First-principles data

Measurements on CuGaO2 (Pna21) find a band gap of 1.47 eV (powder, diffuse reflectance absorption edge).
Task: estimate the r²SCANh result for orthorhombic copper gallium oxide [Pna2_1, No. 33] (remark: doubtful).
Answer: calculated bandgap energy 0.61 eV

Task: estimate the GGA-PBEsol result for trigonal Cu4Ge2Pd5Sb [P3m1, No. 156].
Answer: calculated bandgap energy 0.00 eV

Task: estimate the HSE result for rhombohedral S6Sn2Ta [R-3, No. 148] ([11-20], [0001] shear strain component = +2.25%).
Answer: calculated bandgap energy 0.00 eV

Q: What does HSE give for cubic NiPtTi6 [Pm-3, No. 200]?
A: The calculated bandgap energy is 0.00 eV.

Q: What does HSE06@PBE give for rhombohedral O6SbSr2Ta [R-3, No. 148] (at 6 GPa)?
A: The calculated bandgap energy is 2.39 eV.

Task: estimate the DD-r²SCANH result for orthorhombic Al2GaLuN4 [Cmmm, No. 65].
Answer: calculated bandgap energy 3.78 eV

Task: estimate the GW (G0W0@PBEsol) result for cubic AuMgSb [F-43m, No. 216] (biaxial ε∥ = +2%, (001) plane).
Answer: calculated bandgap energy 0.00 eV

Q: What does r²SCAN give for BaZnO2 [P3121] (+2% uniaxial strain along [0001], other dimensions held)?
A: The calculated bandgap energy is 2.74 eV.

Q: What does rMS-RPBEl give for Cu8Al [I4/mmm]?
A: The calculated bandgap energy is 0.00 eV.

Q: What does HSE give for hexagonal GaMgPt [P6_3/mmc, No. 194]?
A: The calculated bandgap energy is 0.00 eV.

Task: estimate the HSE06+D3 result for triclinic C6H11NSe5 [P1, No. 1] (at 6 GPa).
Answer: calculated bandgap energy 1.90 eV

Task: estimate the N12 result for tetragonal ClNdO4Sb2 [P4/mmm, No. 123].
Answer: calculated bandgap energy 0.51 eV

Q: What does M08-HX give for monoclinic BeCuGaSe3 [Cm, No. 8] (Cm-type order, 57% pairs of dissimilar atoms)?
A: The calculated bandgap energy is 3.65 eV.

Task: estimate the DFT-LDA result for monoclinic NbO6VZn [Cm, No. 8] (ε = +2% along [100], all other strain components zero).
Answer: calculated bandgap energy 2.47 eV

Task: estimate the GW (G0W0@r²SCAN) result for triclinic C12H14Cl2N2O8 [P-1, No. 2].
Answer: calculated bandgap energy 6.21 eV

Q: What does HSE give for rhombohedral AgCl3K [R-3c, No. 167] (biaxial ε∥ = -1.6%, (0001) plane)?
A: The calculated bandgap energy is 0.00 eV.

Experiment gives Kr (solid, Fm-3m) at ambient pressure a band gap of 11.62 eV (4.2 K, exciton absorption series limit).
Task: estimate the rVV10 result for cubic krypton [Fm-3m, No. 225] (at 8 GPa).
Answer: calculated bandgap energy 7.42 eV

Q: What does GGA-PBEsol give for tetragonal barium iron tantalate [P4/mmm, No. 123] (P4/mmm-type order, 33% pairs of dissimilar atoms)?
A: The calculated bandgap energy is 0.00 eV.

Task: estimate the HSE result for Ba3Sr3Zn2CdIn3 [Imm2].
Answer: calculated bandgap energy 0.00 eV

Task: estimate the SCAN result for YCo3 [R-3m].
Answer: calculated bandgap energy 0.00 eV

Task: estimate the AM05 result for cubic lutetium trifluoride [Pm-3m, No. 221] (ε = +2.4% along [001], all other strain components zero).
Answer: calculated bandgap energy 6.50 eV

Q: What does PBEsol+D3 give for monoclinic BiLaRb2S4 [P2/m, No. 10]?
A: The calculated bandgap energy is 1.92 eV.

Q: What does HSE give for trigonal SSeSnZn [P3m1, No. 156] ((0001) biaxial strain, ε∥ = +3%, ε⊥ = 0)?
A: The calculated bandgap energy is 1.35 eV.

Task: estimate the HSE06+D3(BJ) result for monoclinic C8H8Br4 [P2_1/c, No. 14].
Answer: calculated bandgap energy 4.52 eV

Q: What does r²SCAN give for monoclinic GaIn3SeTe3 [Cm, No. 8] (uniaxial strain ∥ [010]: +1.5%)?
A: The calculated bandgap energy is 0.00 eV.

Task: estimate the HSE result for tetragonal BrI3Rb2Sn [I4mm, No. 107].
Answer: calculated bandgap energy 1.34 eV

Q: What does vdW-DF-C09 give for tetragonal Cu2MoPt3 [P4/mmm, No. 123]?
A: The calculated bandgap energy is 0.00 eV.

Q: What does r²SCAN give for LTO lanthanum cuprate ([001], [100] shear strain component = +0.75%)?
A: The calculated bandgap energy is 0.00 eV.

Experiment gives unstrained Al2O5Si (kyanite, P-1) a band gap of 9.4 eV (300 K, normal-incidence specular reflectance).
Task: estimate the HSEsol result for kyanite (Al2O5Si) (biaxial ε∥ = -3.6%, (100) plane).
Answer: calculated bandgap energy 8.04 eV

Q: What does HISS+SOC give for TiSb4 [Ibam]?
A: The calculated bandgap energy is 0.00 eV.

Task: estimate the HSE result for tetragonal BFe2Ni [I-4, No. 82] (uniaxial strain ∥ [001]: +1%).
Answer: calculated bandgap energy 0.00 eV

Task: estimate the optB86b-vdW result for V3Cr3RhGa [R3] (on the lattice of V3Mo3RhGa) (remark: doubtful).
Answer: calculated bandgap energy 0.00 eV